MgHg2S3 (space group Cc) (+2.4% uniaxial deformation along [010]) was studied in DFT (r2SCAN), where its energy relative to the unstrained cell equals 2.077 meV/atom and its uniaxial stress, positive in tension equals 1.127 GPa.

Within DFT-PBEsol, LaAuO (space group P4/nmm) is found to have a lowest optical phonon at the zone centre (negative if imaginary) of 48.14 cm⁻¹.

Within PET-OMat-S (machine-learned potential), Mg4SnSe2Te3 (space group R3m) (-1% (0001) biaxial strain) is found to have a lowest optical phonon at the zone centre (negative if imaginary) of 45.08 cm⁻¹.

AgFeI4 (space group I-4) was studied in B1WC (remark: not the ground state), where its largest spin moment on one atom equals 3.737 μB.

Within DFT-PBEsol, PdCu2Al (space group P4/mmm) is found to have a formation energy of -0.42 eV per atom.

In3GaAlSb5 (space group R3m) was studied in PET-OMAD-S (machine-learned potential), where its bulk modulus equals 46 GPa.

SrAg2S2 (space group I41/amd) was studied in DFT-PBEsol, where its bulk modulus equals 44 GPa.

Within DFT-PBEsol, Al2In2N2PAs (space group Pmm2) is found to have a volume of 17.6 Å³ per atom.

Mg2CdZnO4 (space group P-4m2) was studied in DFT-PBEsol, where its lowest optical phonon at the zone centre (negative if imaginary) equals 76.20 cm⁻¹, its mean electronic relative permittivity equals 4.192, its mean lattice thermal conductivity at 300 K equals 20.75 W/(m K), its lattice thermal conductivity across the c axis at 300 K equals 25.92 W/(m K), its lattice thermal conductivity along the c axis at 300 K equals 10.43 W/(m K) and its mean lattice thermal conductivity at 300 K with a single isotope of each element equals 22.02 W/(m K).

MgRuGa (space group Pmmm) was studied in DFT (r2SCAN), where its formation energy equals -0.25 eV per atom.

Within HISS, MgScWO4 (space group Imma) is found to have a calculated band gap of 0.00 eV.

Within HSE12s+SOC, Ni4AuGa3 (space group P4/mmm) is found to have a density of states within about 0.2 eV of the Fermi level of 0.375 states/eV per atom.

K3OBr (space group P4/mbm) was studied in hybrid DFT (HSE06), where its volume equals 28.5 Å³ per atom.

Hf5SnSe12 (space group F222) was studied in PBE0, where its volume equals 26.3 Å³ per atom.

Hf3SiO8 (space group P-43m) was studied in BLYP, where its calculated smallest direct gap equals 4.346 eV.

TiCoAl2 (space group Cmmm) was studied in DFT-PBEsol (remark: doubtful: it relaxed to a cell whose proportions differ from the given one's by over 8%), where its volume equals 13.5 Å³ per atom.

LiKSTe4 (space group I-4) was studied in SCAN, where its hole mass (harmonic mean over directions) equals 0.842 m_e.

VFeSb (space group P63/mmc) was studied in WC, where its calculated band gap equals 0.00 eV.

L12 CrPt3 (-1.5% (001) biaxial strain) was studied in PET-OMat-S (machine-learned potential) (remark: without LO-TO splitting), where its highest zone-center phonon frequency equals 206 cm⁻¹.

Within DFT-PBEsol, W2RhAg (space group I4/mmm) is found to have an elastic constant C13 of 189.7 GPa, an elastic constant C33 of 398.5 GPa, an elastic constant C44 of 144.9 GPa, a Drude plasma energy (mean over directions) of 5.283 eV, a Drude plasma energy (in the basal plane) of 5.580 eV and a Drude plasma energy (along c) of 4.632 eV.

AgZn2GaTe4 (space group I-42m) was studied in hybrid DFT (HSE06), where its formation energy equals -0.51 eV per atom.

Rb3RhH6 (space group Fm-3m) was studied in DFT (r2SCAN), where its lattice constant a equals 8.695 Å, its density equals 3.692 g/cm³, its mean distance to the nearest neighbour equals 2.057 Å, its shortest distance from H to its first shell of neighbours equals 1.665 Å and its longest distance from H to its first shell of neighbours equals 1.665 Å.

Within hybrid DFT (HSE06), Mg2Cd3ZnTe6 (space group C222) is found to have a calculated smallest direct gap of 2.133 eV.

Within DFT (LDA), BiSAt (space group P21/m) (+1.5% uniaxial deformation along [100]) is found to have a volume of 34.6 Å³ per atom.

In experiments on unstrained Se (P3221), the volume is 27.10 Å³/atom (diffraction). trigonal Se (space group P3121) (+1% uniaxial strain along [0001]) was studied in rVV10, where its volume equals 26.7 Å³ per atom.

Within HISS, Sn5GeSiC3 (space group Cm) is found to have a volume of 19.6 Å³ per atom.

Within HISS+SOC, Lu2AsBi (space group R-3m) is found to have a density of states within about 0.2 eV of the Fermi level of 0.118 states/eV per atom.

Nb2Mo2CN3 (space group P3m1) was studied in PET-MAD-S 1.6 (machine-learned potential), where its bulk modulus equals 262 GPa.

Within r²SCAN+SOC, LaNi2As2 (space group P-3m1) is found to have a density of states within about 0.2 eV of the Fermi level of 0.681 states/eV per atom.

Within BLYP, Hf2NbC3 (space group P-3m1) is found to have a density of states within about 0.2 eV of the Fermi level of 0.285 states/eV per atom.

BaPbWO6 (space group P312) was studied in DFT (LDA) (remark: doubtful), where its hole mass (harmonic mean over directions) equals 4.726 m_e.

Within DFT (r2SCAN), Mg2Zn3CdS2Se4 (space group P1) is found to have a mean electron effective mass of 0.18 electron masses.